First-principles data

When NaCl-type ThS is calculated with BEEF-vdW, the E_f is -1.83 eV per atom. In experiments on ThS (Fm-3m), the formation enthalpy is -100 kcal/mol (298 K). When ReB4 (No. 194) is calculated with revPBE+D3, the average volume per atom is 7.8 Å³/atom. When hexagonal Ce3Al is calculated with SCAN, the average volume per atom is 26.2 Å³/atom. In the lab, it shows a volume of 29.27 Å³/atom (diffraction). When alpha-Ti (P63/mmc) is calculated with rVV10, the bulk modulus is 115 GPa. Experiment gives Ti (P63/mmc) a bulk modulus of 110 GPa (polycrystal, 99.0% Ti, annealed bar). When rocksalt SrS (No. 225) is calculated with optB88-vdW (remark: without LO-TO splitting), the highest phonon wavenumber at q = 0 (without LO–TO splitting) is 186 cm⁻¹. As measured, it has a zone-centre TO phonon of 194 cm⁻¹ (NaCl type). When rocksalt CsF is calculated with AM05, the theoretical bandgap is 5.45 eV. Experiment gives CsF (Fm-3m) a band gap of 10.0 eV. When filled skutterudite CaFe4Sb12 is calculated with vdW-DF2, the longitudinal sound velocity is 3.91 km s⁻¹, the transverse elastic wave velocity is 2.36 km s⁻¹ and the θD is 261 K. When Pd2HfGa (Fm-3m) is calculated with B3LYP, the E_f is -0.78 eV per atom. We ran DFT-HSE06 on ThOSe (No. 129) and found that its theoretical bandgap is 1.55 eV. Experiment gives it a band gap of 1.65 eV (single crystal, single-crystal optical absorption). When PbBiO2Cl (Cmcm) is calculated with HSE06+D3, the a-axis lattice constant is 5.579 Å, the unit-cell parameter b is 12.162 Å and the c-axis lattice parameter is 5.526 Å. In the lab, it shows a = 5.627, b = 12.425, c = 5.575 Å (diffraction, on the paper's own axes). When Na2Ti3O7 (No. 11) is calculated with MS2, the E_f is -2.88 eV per atom. In the lab, Na2Ti3O7 (P21/m) shows a formation enthalpy of -850 kcal/mol (298 K). We ran r²SCAN0 on chalcopyrite CdSiAs2 and found that its electronic part of the relative permittivity (εel) is 9.63. As measured, it has an electronic permittivity of 11.6 (in the basal plane). When trigonal Li2ZrF6 is calculated with MS2 (remark: without LO-TO splitting), the highest phonon wavenumber at q = 0 (without LO–TO splitting) is 578 cm⁻¹. We ran vdW-DF3-opt2 on jeppeite (K2Ti6O13) and found that its average volume per atom is 12.7 Å³/atom. As measured, K2Ti6O13 (C2/m) has a volume of 12.73 Å³/atom (diffraction). We ran HSE06+D3 on zincblende BeS and found that its a-axis lattice constant is 4.797 Å. In the lab, it shows a = 4.85 Å (zincblende, 298 K). When Ba2GdInTe5 (No. 36) is calculated with DFT-PBE, the a-axis lattice constant is 4.597 Å and the unit-cell parameter b is 20.597 Å. In the lab, Ba2GdInTe5 (Cmc21) shows a = 4.501, b = 20.064, c = 14.078 Å (153 K, diffraction, on the paper's own axes).